Calculated properties

germanium(II) selenide, isolated sheet, -2% in-plane biaxial strain by PBEsol => ΔE vs. the undeformed cell 8.360 meV/atom, mean normal membrane stress (tension positive) -1.767 N/m
Mg2Ni3Ga in R-3m, +3% uniaxial strain along [1-100] by LDA => average volume per atom 13.2 Å³ per atom
AlMn in Pm-3m, no. 221 by PBEsol => average volume per atom 12.4 Å³ per atom
BaSrCaMgSi2O8 in P3m1, +3% uniaxial strain along [0001], other dimensions held by PET-OMAD-S (machine-learned potential) => ΔE vs. the undeformed cell 7.876 meV/atom, uniaxial stress (tension positive) 6.256 GPa
PbTi2SnO6 in P4/mmm, at 4.5 GPa by TPSS => harmonic average of the effective mass of holes over crystal directions 0.381 m_0
wurtzite AlN in P63mc by LDA => unit-cell parameter a 3.094 Å, unit-cell edge length c 4.954 Å, volumetric mass density 3.314 g/cc, average nearest-neighbor distance 1.880 Å, shortest center-to-vertex distance in the Al coordination polyhedron 1.880 Å, maximum distance from Al to its first-shell neighbors 1.892 Å; vs lab value: a = 3.11, c = 4.975 Å (hcp), density 3.3 g/cm³ (ceramic, AlN > 97%)
hexagonal lanthanum sesquioxide in P-3m1, no. 164, (11-20)-plane biaxial strain: -4.5%, cell clamped out of plane by r2SCAN => orientationally averaged electronic relative permittivity εr,∞ 4.639, static refractive index n(0) averaged over directions 2.154; vs lab value: unstrained La2O3 (P-3m1): electronic permittivity 4 (refractive index squared), refractive index 2
Ga4PAs3 in Cm, no. 8 by rSCAN => harmonic average of the effective mass of holes over crystal directions 0.144 m_0
K4PbO4 in P-1, at 1.5 GPa by PBEsol => average volume per atom 19.7 Å³ per atom; vs lab value: K4PbO4 (P-1) at ambient pressure: volume 20.79 Å³/atom (diffraction)
Ba2ZrTiO6 in Pmm2, no. 25, 6 GPa by PBEsol => unit-cell parameter a 4.053 Å, cell parameter along the b axis 8.019 Å, unit-cell edge length c 4.089 Å, volumetric mass density 6.369 g/cc, average nearest-neighbor distance 2.121 Å, minimum distance from Ti to any other atom 1.839 Å
In4GaAlN6 in P3m1, no. 156 by PET-OMAD-S (machine-learned potential) => average volume per atom 14.0 Å³ per atom
CoPd in Pmm2, no. 25, FM by SCAN (remark: doubtful: it includes the strain energy of another functional's geometry) => E_f 0.01 eV/atom
TiSn2S2Se4 in P3m1, no. 156 by CHGNet 0.3.0+D3(BJ) (machine-learned potential) => average volume per atom 22.3 Å³ per atom
indium(II) selenide in I4/mcm, no. 140 by r2SCAN => average volume per atom 28.3 Å³ per atom
TiTaCo8Cu2 in R3m, no. 160, -3% [0001] uniaxial strain by PBEsol => unit-cell parameter a 4.643 Å, unit-cell edge length c 21.87 Å, volumetric mass density 10.10 g/cc, average nearest-neighbor distance 2.385 Å, shortest center-to-vertex distance in the Cu coordination polyhedron 2.616 Å, maximum distance from Cu to its first-shell neighbors 2.839 Å
KAuS5 in Ibam, no. 72, under +1.2% shear between [010] and [001] by PBE (remark: doubtful: the differences between the cells may be largely numerical noise or rounding) => harmonic average of the effective mass of holes over crystal directions 1.786 m_0